BPd3 (Pnma); r2SCAN; average volume per atom 12.7 A^3/atom; vs measured: volume 12.49 Å³/atom (diffraction)